Computed values

Crystal & Symmetry & System & Theory & Remark & Result & measured \\
\hline
Co6 Ta1 W1 & #123 & - & DFT-PBE & doubtful & magnetization M 0.14 μ_B/atom & - \\
Zn6SnGe & Pmm2 & - & DFT-PBEsol & - & mass per unit volume 7.169 g/cm³; mean nearest-neighbour (NN) spacing 2.617 Å; unit cell dimension a 5.057 Å; length of lattice vector b 6.028 Å; c 4.434 Å; avg. NN distance at the Zn site (12 neighbors) 2.901 Å & - \\
Mg1 Mn1 Se2 & #115 & - & DFT (LDA) & - & magnetization M 0.00 μ_B/atom & - \\
vacancy-ordered double perovskite cesium hexaiodotellurate(IV) & - & - & DFT-PBEsol & - & Poisson's ratio (Voigt–Reuss–Hill average) 0.281; longitudinal wave speed c$_{L}$ in a polycrystal 2.003 km s⁻¹; isotropic aggregate V$_{S}$ 1.107 km s⁻¹; θ$_{D}$ from elastic constants 104.4 K & - \\
TaNbTe8 & P422 & - & LAK & - & volume per atom 32.0 Å³/atom & - \\
As1 Bi3 Se6 & - & atomically thin sheet, +4.8% uniaxial strain along the shortest lattice vector & PW91+SOC & - & calculated minimum direct band gap 0.717 eV & - \\
Ga2PSb & P-4m2 & P-4m2 order with 17% unlike pairs & DFT-r2SCAN & - & mass per unit volume 4.997 g/cm³; mean nearest-neighbour (NN) spacing 2.498 Å; unit cell dimension a 4.100 Å; c 23.10 Å & - \\
As1 Ga6 Sb5 & #8 & - & PET-MAD-S 1.6 (machine-learned potential) & - & polycrystalline shear modulus in the Voigt-Reuss-Hill approximation 31.40 GPa; Young's modulus E in the Hill approximation 78.17 GPa; Poisson's ratio (Voigt–Reuss–Hill average) 0.245; empirical-model Hv 4.741 GPa; longitudinal wave speed c$_{L}$ in a polycrystal 4.119 km s⁻¹; isotropic aggregate V$_{S}$ 2.394 km s⁻¹ & - \\
W2Se3S & - & sheet, +4.8% biaxial strain in its plane & DFT-r2SCAN & doubtful & E$_{vac}$ − E$_{CBM}$ 4.37 eV & - \\
Ge7 Si6 Sn1 & #5 & - & PET-OMat-S (machine-learned potential) & - & volume per atom 22.9 Å³/atom & - \\
I6 Pb1 Sn1 & #146 & -2.4% strain along the [11$\bar{2}$0] axis, no transverse cell relaxation & r2SCAN+D3(BJ) & - & average electron effective mass 0.80 m_0 & - \\
cesium sodium indium chloride & #225 & - & HSE06@PBE & - & calculated minimum direct band gap 4.560 eV & optical gap 4.9 eV (powder, UV-vis absorption) \\
Ir1 Mn3 N1 & #221 & - & DFT-PBEsol & doubtful & DOS within ~0.2 eV of E$_{F}$ 1.262 states/eV per atom & - \\
Al1 Ga3 N6 Sc2 & #8 & at 1.5 GPa & HSEsol & - & calculated band-gap energy 3.13 eV & - \\
BiAlO3 & R3m & at 2.5 GPa & DFT-PBEsol & - & volume per atom 10.9 Å³/atom & - \\
As1 F4 Na1 & #63 & - & DFT-PBEsol & doubtful & directionally averaged hole effective mass (harmonic mean) 4.606 m_0 & - \\
L12 PdFe$_{3}$ & #221 & ferromagnetically ordered & DFT-PBE & - & unit cell dimension a 3.727 Å; mass per unit volume 8.784 g/cm³; mean nearest-neighbour (NN) spacing 2.636 Å & PdFe3 (Pm-3m): a = 3.818 Å (diffraction) \\
B2 KCl & Pm-3m & - & PBEsol+D3 & - & volume per atom 25.3 Å³/atom & KCl (Fm-3m): volume 31.15 Å³/atom (diffraction) \\
Bi1 In2 Sb1 & #11 & - & DFT-PBE & - & DOS within ~0.2 eV of E$_{F}$ 0.297 states/eV per atom & - \\
SnGe2Si3N8 & Pm & - & DFT-r2SCAN & - & calculated minimum direct band gap 3.147 eV & - \\
hafnium(IV) silicate & #216 & -1% (001) biaxial strain & HSE06@PBE & - & calculated band-gap energy 6.37 eV & unstrained HfSiO4 (amorphous): band gap 6.0 eV \\
Fe1 O4 Sr1 V1 & #8 & - & PBE+U & - & E$_{f}$ -2.38 eV/atom & - \\
rock-salt CdS & Fm-3m & - & DFT-PBE & - & calculated minimum direct band gap 1.541 eV & CdS (greenockite, P63mc): band gap 2.4 eV \\
kesterite copper zinc tin selenide & - & - & DFT-PBEsol & - & volume per atom 22.7 Å³/atom & Cu2ZnSnSe4 (I-42m): volume 22.93 Å³/atom (diffraction) \\